First-principles data

compound & symmetry & case & method & remark & result & experimental value \\
\hline
Sr2FeO3F & P4/nmm & - & HSE03 & - & highest spin magnetic moment among all atomic sites 4.164 Bohr magnetons & - \\
BiSb3Se3Te3 & Cm & sheet, 1-layer & DFT-LDA & - & conduction band minimum below the vacuum level 5.0 eV & - \\
bcc strontium & - & - & PET-OMAD-S (machine-learned potential) & - & volume per atom 51 Å^3/atom & Sr (Fm-3m): volume = 56.32 Å³/atom (diffraction) \\
ZrTiO4 & P2/c & (001) surface, 10.2 Å film & hybrid DFT (HSE06) & - & E_vac − E_VBM 7.1 eV & - \\
boron nitride & Fmm2 & sheet, 1-layer & DFT (PBE) & doubtful: it includes the strain energy of another functional's geometry & ΔHf -1.3 eV per atom & - \\
Al6Sb5As & Pm & neutral vacant Sb site (site 2 of 5), 24-atom host supercell & mBJ & doubtful & net spin magnetization integrated over the cell 0.004 Bohr magnetons; highest spin magnetic moment among all atomic sites 0.000 Bohr magnetons & - \\
rhombohedral bismuth selenide & - & sheet, 3L & DFT-LDA & - & calculated smallest direct gap 0.328 eV & Bi2Se3 (tetradymite-type layered, R-3m): optical gap = 0.58 eV (few layers, film, 4 layers, optical absorption) \\
InGaS2 & P-3m1 & - & DFT-LDA & - & calculated VBM–CBM gap 0.9 eV & - \\
β-Ge3N4 & P63/m & neutral Ge interstitial, 28-atom cell & RPBE & doubtful & net spin magnetization integrated over the cell 0.389 Bohr magnetons; highest spin magnetic moment among all atomic sites 0.077 Bohr magnetons & - \\
soda niter (sodium nitrate) & - & F substitutional on O, x_F = 8.33% & DFT (r2SCAN) & - & net spin magnetization integrated over the cell 1 Bohr magnetons; highest spin magnetic moment among all atomic sites 0.327 Bohr magnetons & - \\
zirconium ditelluride & P-3m1 & sheet, 1-layer & PBE+D3(BJ) & - & energy of cleavage 0.6 J/m2 & - \\
B1 lead telluride & - & - & DFT-LDA & - & calculated VBM–CBM gap 0.7 eV & band gap = 0.19 eV (rock salt, 4 K, earlier experiment) \\
PbSiGe2 & R3m & neutral Pb-on-Si antisite, 28-atom host supercell, chemical potentials taken from the elemental phases & PET-OMAD-S (machine-learned potential) & - & formation enthalpy 0.2 eV & - \\
Hf2TiC3 & P2/m & Sc substituting for Hf (site 2 of 3), 25% Sc & DFT-LDA & - & DOS within ~0.4 eV of EF 0.221 states/eV per atom & - \\
(100)-oriented AuIn2 surface & P4/nmm & 7.1-Å-thick slab & DFT (PBE) & - & ⟨dNN⟩ 2.884 Å; slab thickness between the outermost nuclei 5.937 Å; min. internuclear distance 2.753 Å & - \\
antimony selenide & Pnma & sheet, 2L & HSE06@PBE & - & calculated VBM–CBM gap 1.2 eV & bulk Sb2Se3 (orthorhombic, Pnma): band gap = 1.2 eV \\